copper zinc tin sulphide (I-4, No. 82) (+3.6% biaxial strain in the (001) plane, other dimensions held) was studied in r²SCAN, where its calculated lowest direct bandgap equals 0.245 eV.
Ga2Sc2LaN5 (R-3m, No. 166) (on the lattice of YSc2Ga2N5) was studied in DD-r²SCANH, where its calculated lowest direct bandgap equals 1.536 eV.
Within LDA, IrPbCsH6 (P3m1, No. 156) (on the lattice of RbPbIrH6) is found to have a calculated lowest direct bandgap of 2.406 eV.
sodium yttrium oxide (I41/amd, No. 141) was studied in r²SCANh, where its calculated lowest direct bandgap equals 5.861 eV.
HgCd2MgTe4 (Pm, No. 6) was studied in HSE06, where its calculated lowest direct bandgap equals 1.279 eV.
Within HSE06, Al2In3P3As2 (R3m, No. 160) (at 3 GPa) is found to have a calculated lowest direct bandgap of 1.662 eV.
indium gallium zinc oxide (R3m, No. 160) was studied in HSE06, where its calculated lowest direct bandgap equals 3.013 eV. In experiments on InGaZnO4 (R-3m), the band gap is 3.5 eV (single crystal).
Within r²SCAN+D4, CaNaAt3 (P63/mmc, No. 194) (at 3 GPa) is found to have a calculated lowest direct bandgap of 2.060 eV.
Within HSE06, TlLiCs2Cl6 (Fm-3m, No. 225) (+1.5% biaxial strain in the (001) plane, other dimensions held) is found to have a calculated lowest direct bandgap of 2.812 eV.
SnSrCs2Te4 (I-42m, No. 121) was studied in MS2, where its calculated lowest direct bandgap equals 1.846 eV.
common salt (+2.4% biaxial strain in the (110) plane) was studied in DD-RSH-CAM, where its calculated lowest direct bandgap equals 8.559 eV. Experimentally, unstrained NaCl (cubic, Fm-3m) has a band gap of 8.8 eV.
Within r²SCAN+rVV10, ZnPbSSe (P63mc, No. 186) (at 3 GPa) is found to have a calculated lowest direct bandgap of 1.883 eV.
Within PBEsol, HgSb2Se2Cl2 (C2/m, No. 12) (+2.4% biaxial strain in the (001) plane, other dimensions held) is found to have a calculated lowest direct bandgap of 0.884 eV.
Within B3LYP, Ca3SeC3 (P-6m2, No. 187) (-2.25% uniaxial strain along [0001], other dimensions held) is found to have a calculated lowest direct bandgap of 3.267 eV, a strain energy E_s of 4.187 meV per atom and a longitudinal stress in uniaxial tension (+) or compression (−) of -3.085 GPa.
ordered Ga0.4Sc0.6N (C2/m, No. 12) was studied in HSE06, where its calculated lowest direct bandgap equals 2.447 eV.
Zn3Mg2Se4Te (R3m, No. 160) (-3.6% uniaxial strain along [1-100]) was studied in MVS, where its calculated lowest direct bandgap equals 1.663 eV.
GaAl2BP4 (Pmm2) (at 4.5 GPa) was studied in TASK, where its calculated lowest direct bandgap equals 1.554 eV.
GaAl2N3 (I4/mmm) (-1.6% biaxial strain in the (001) plane) was studied in ωB97X, where its calculated lowest direct bandgap equals 10.19 eV. In the lab, GaAl2N3 (alloy, P63mc) shows a band gap of 4.87 eV (film, optical transmittance and reflectance).
Within HSE06, stannite-type CdCu2GeTe4 (at 2 GPa) is found to have a calculated lowest direct bandgap of 0.858 eV.
ZrHfGe2O8 (Cm, No. 8) was studied in LDA, where its calculated lowest direct bandgap equals 3.977 eV.
Within HSE06, SnHgLi2SSe3 (Cm, No. 8) is found to have a calculated lowest direct bandgap of 1.885 eV.
Pb5MgSSe5 (P2/m, No. 10) was studied in HSE06, where its calculated lowest direct bandgap equals 0.803 eV.
Within r²SCAN, Zn2BeSe3 (Imm2, No. 44) is found to have a calculated lowest direct bandgap of 2.590 eV.
Within GW (G₀W₀@r²SCAN), Na2CaCl4 (C2/m) is found to have a calculated lowest direct bandgap of 8.319 eV.
NiAs-type magnesium telluride (P63/mmc, No. 194) (+1.5% biaxial strain in the (0001) plane, other dimensions held) was studied in evGW0@r²SCAN, where its calculated lowest direct bandgap equals 3.013 eV. When unstrained MgTe (F-43m) is measured, the band gap is 3.5 eV (quoted in the Experimental column of Table 1).
Within r²SCAN+D3(BJ), ZnSc2SnN4 (I-4) (on the lattice of ZnAl2SnN4) is found to have a calculated lowest direct bandgap of 3.463 eV.
Within optPBE-vdW, Ba2NaKBr6 (R3, No. 146) is found to have a calculated lowest direct bandgap of 4.420 eV.
zinc orthosilicate (I-42m, No. 121) (+1% uniaxial strain along [001]) was studied in PBE0, where its calculated lowest direct bandgap equals 5.870 eV. Experiment gives unstrained Zn2SiO4 (willemite, R-3) a band gap of 5.4 eV.
NaRb2AsF6 (Fm-3m, No. 225) was studied in HSE06, where its calculated lowest direct bandgap equals 6.082 eV.
HfPb2Se4 (I4/mmm, No. 139) was studied in LDA (VWN), where its calculated lowest direct bandgap equals 0.316 eV.
Within PBEsol, Cd2HgTe3 (P-4m2) (remark: doubtful: the gap is so narrow that the bands may be crossed or inverted) is found to have a calculated lowest direct bandgap of 0.118 eV.
MgAg2SnSe4 (I-42m) was studied in HSEsol, where its calculated lowest direct bandgap equals 0.987 eV, its m_h* (harmonic average over directions) equals 0.290 m₀, its G_VRH equals 14.33 GPa, its Young's modulus (Voigt–Reuss–Hill average) equals 39.41 GPa, its elastic stiffness coefficient c11 equals 62.39 GPa and its elastic stiffness coefficient c12 equals 47.97 GPa.